Computed values

At the DFT-PBEsol level, α-lanthanum metaborate (compare: structure) shows a GGA-PBEsol bandgap E_g of 4.86 eV.
At the DFT-PBEsol level, CsCl-type CaPd (space group Pm-3m) (compare: structure) shows a GGA-PBEsol bandgap E_g of 0.00 eV.
At the DFT-PBEsol level, orthorhombic cobalt diphosphide (CoP2) (space group Pnnm, orthorhombic) (compare: structure) shows a GGA-PBEsol bandgap E_g of 0.00 eV. When CoP2 (P21/c) is measured, the band gap is 0.34 eV (powder, temperature dependence of resistivity).
According to DFT-PBEsol, tetragonal MgGa3Ge (space group P4/nmm, tetragonal) (compare: mixture) has a GGA-PBEsol bandgap E_g of 0.00 eV.
According to DFT-PBEsol, NiAs-type titanium monosulfide (compare: structure) has a GGA-PBEsol bandgap E_g of 0.00 eV.
According to DFT-PBEsol, fluorite-type PtGa2 (space group Fm-3m) (compare: mixture) has a GGA-PBEsol bandgap E_g of 0.00 eV. Measurements on PtGa2 (Fm-3m) find a band gap of 0 eV (CaF2 type, a metal, no gap).
At the DFT-PBEsol level, orthorhombic YNi2RhPt2 (space group Cmmm, orthorhombic) (compare: mixture) shows a GGA-PBEsol bandgap E_g of 0.00 eV.
According to DFT-PBEsol, hexagonal Fe2B3 (space group P6_3/mmc, hexagonal) (compare: mixture) has a GGA-PBEsol bandgap E_g of 0.00 eV.